Computed values

PBE+rVV10L run on TiSn2S6 (space group P-3m1, trigonal) finished: theoretical smallest direct gap = 0.587 eV
PBE+D3(BJ) run on CuAlI4, sheet, +1% biaxial strain in its plane (remark: without LO-TO splitting) finished: highest zone-center phonon frequency = 297 cm⁻¹
LDA run on α-Sn2P2O7 finished: volume = 14 Å³ per atom [measured: Sn2P2O7 (P-1): volume 15.01 Å³/atom (93 K, diffraction)]
PBE run on Pd2B (space group I4/mcm, tetragonal), same cell size and shape as Ni2B finished: mean distance to the nearest neighbour = 2.134 Å, mean distance from the Pd site to its 15 nearest neighbours = 2.472 Å
PW91 run on Na3AuBr4 (space group I4/mmm, tetragonal) (remark: doubtful: it includes the strain energy of another functional's geometry) finished: formation energy = -1.2 eV per atom
r²SCAN run on cubic HgTe (space group F-43m, cubic) (remark: without LO-TO splitting) finished: highest zone-center phonon frequency = 101 cm⁻¹ [measured: HgTe (zinc blende, F-43m): highest zone-centre phonon 116 cm⁻¹ (film, 1.5 K, resonant Raman scattering)]
PBE run on brookite (TiO2) finished: lattice constant a = 5.168 Å, lattice constant b = 9.260 Å, lattice constant c = 5.505 Å, density = 4.027 g/cm³, mean distance to the nearest neighbour = 1.883 Å, shortest distance from Ti to its first shell of neighbours = 1.860 Å [measured: a = 5.145, b = 9.184, c = 5.447 Å (diffraction, on the paper's own axes), density 4.14 g/cm³ (brookite, specific gravity of mineral)]
rev-vdW-DF2 run on MoSeTe (space group P-6m2, hexagonal), under biaxial strain of +1% in the (0001) plane finished: strain normal to the (0001) plane = -0.481 %
PET-OMAD-S (machine-learned potential) run on RbCdSb (space group P4/nmm, tetragonal) finished: bulk modulus = 20 GPa
PBE+D3(BJ) run on HfGeSn3S5Se5 (space group P3m1, trigonal) (remark: doubtful: the gap is so narrow that the bands may be crossed or inverted) finished: theoretical smallest direct gap = 0.388 eV
PET-OMAD-S+D3(BJ) (machine-learned potential) run on In4Ga4SSe7 (space group P3m1) finished: volume = 25 Å³ per atom
PBE run on GeSiO4 (space group I-4), +1.5% biaxial strain in the (110) plane finished: lattice constant c = 7.631 Å, density = 2.809 g/cm³, mean distance to the nearest neighbour = 1.669 Å, shortest distance from Ge to its first shell of neighbours = 1.772 Å, longest distance from Ge to its first shell of neighbours = 1.772 Å, strain normal to the (110) plane = -0.912 %
PBE run on hcp Ru (space group P63/mmc) finished: density of states within about 0.2 eV of the Fermi level = 0.841 states/eV per atom, mean Fermi velocity = 6.290 10⁵ m/s
GFN1-xTB (tight binding) run on WS3 (space group Pm-3m) (remark: without LO-TO splitting) finished: highest zone-center phonon frequency = 425 cm⁻¹
PBEsol+D3(BJ) run on fluorite-type Al2Cu, under biaxial strain of -3% in the (001) plane finished: lowest optical phonon at the zone centre (negative if imaginary) = 278.0 cm⁻¹
rSCAN run on In2Ga2P3As (space group R3m, rhombohedral), [0001] axis strained uniaxially by +3% finished: hole mass (harmonic mean over directions) = 0.143 m_e
RPBE run on BaMgF2Cl2 (space group Cm, monoclinic) finished: mean electron effective mass = 0.47 electron masses
MACE-MPA-0 (machine-learned potential) run on Ag3Cu3Sn2 (space group Pmm2, orthorhombic) finished: volume = 17 Å³ per atom
PBEsol run on AuPb4 (space group Fd-3m, cubic) finished: formation energy = 0.3 eV per atom
PBEsol run on Hf3Si3N8 (space group R3, rhombohedral) finished: volume = 11 Å³ per atom
LDA run on CO2 (space group P6222) finished: volume = 8 Å³ per atom [measured: CO2 (Pa-3): volume 14.82 Å³/atom (150 K, diffraction)]
PET-OMAD-S+D3(BJ) (machine-learned potential) run on WSe2, sheet, ε_biax = +1.2% in plane finished: energy relative to the unstrained cell = 3.777 meV/atom, mean in-plane stress, positive in tension = 1.574 N/m
MACE-MPA-0 (machine-learned potential) run on In3Ga2AlAs6 (space group Cm, monoclinic) (remark: without LO-TO splitting) finished: highest zone-center phonon frequency = 323 cm⁻¹
PBE run on Na4BaN2 (space group I41/amd, tetragonal), at p = 6 GPa finished: lattice constant a = 4.389 Å, lattice constant c = 28.26 Å, density = 3.139 g/cm³, mean distance to the nearest neighbour = 2.348 Å, shortest distance from Na to its first shell of neighbours = 2.195 Å, longest distance from Na to its first shell of neighbours = 2.530 Å
PBEsol run on Cd2CrGe2 (space group Imm2), on the lattice of Hg2CrGe2 finished: net magnetic moment = 0.7 μB per atom
LDA run on Hg2PbP2 (space group P-4m2, tetragonal) finished: formation energy = 0.2 eV per atom
PET-MAD-S 1.6 (machine-learned potential) run on ordered Sn0.1Si0.9 (space group R3m, rhombohedral), strained +2.25% in shear between [11-20] and [0001] finished: energy relative to the unstrained cell = 1.544 meV/atom, shear stress = 0.992 GPa
MEAM (force field) run on CoFe (space group P-1, triclinic) finished: volume = 11 Å³ per atom [measured: CoFe (Pm-3m): volume 11.66 Å³/atom (diffraction)]
r2SCAN+rVV10 run on CdCl2-type NiCl2, +2% biaxial strain parallel to (0001), zero out-of-plane strain finished: largest spin moment on one atom = 1.574 μB, energy relative to the unstrained cell = 5.552 meV/atom, mean in-plane stress, positive in tension = 2.558 GPa [measured: unstrained NiCl2 (CdCl2 type, R-3m): ordered moment 2.11 μB (for Ni)]
MACE-MPA-0 (machine-learned potential) run on Ni3Fe (space group I4/mmm, tetragonal) finished: volume = 11 Å³ per atom [measured: Ni3Fe (Pm-3m): volume 11.14 Å³/atom (diffraction)]
PBE run on Sr2InVS6 (space group Pmm2, orthorhombic) (remark: doubtful: it includes the strain energy of another functional's geometry) finished: formation energy = -1.2 eV per atom
r²SCAN run on Ni2Ge (space group P63/mmc, hexagonal), at p = 1.5 GPa finished: density of states within about 0.2 eV of the Fermi level = 0.582 states/eV per atom